Simulation summary

Within r²SCAN, WNiB (tungsten nickel boride) (P6̄2m, no. 189) is found to have a formation energy from the elements of -0.28 eV atom⁻¹.
Within r²SCAN, Tb₂Co₂GeC (Immm, no. 71) is found to have a formation energy from the elements of -0.48 eV atom⁻¹.
Within r2SCAN+U, BaPb3Fe2Nb2O12 (Aem2) is found to have a formation energy from the elements of -2.26 eV atom⁻¹.
TeS2 (P-3m1) was studied in vdW-DF-cx, where its formation energy from the elements equals 0.02 eV atom⁻¹.
Within r²SCAN, ErMn₂H₆ (erbium manganese hydride) (F4̄3m, no. 216) is found to have a formation energy from the elements of -0.40 eV atom⁻¹.
Within r2SCAN+rVV10, SrLaZnGaSbAsO2 (R3m) is found to have a formation energy from the elements of -1.81 eV atom⁻¹.
CsScTe₂ (cesium scandium telluride) (R3̄m, no. 166) was studied in HSE, where its formation energy from the elements equals -1.43 eV atom⁻¹.
the Fe-Pd compound FePd₃ (Pmmn, no. 59) was studied in r²SCAN, where its formation energy from the elements equals -0.15 eV atom⁻¹. Measurements on FePd3 (Pm-3m) find a formation enthalpy of -63.99 kJ/mol, or -0.1658 eV/atom (high-temperature direct synthesis calorimetry).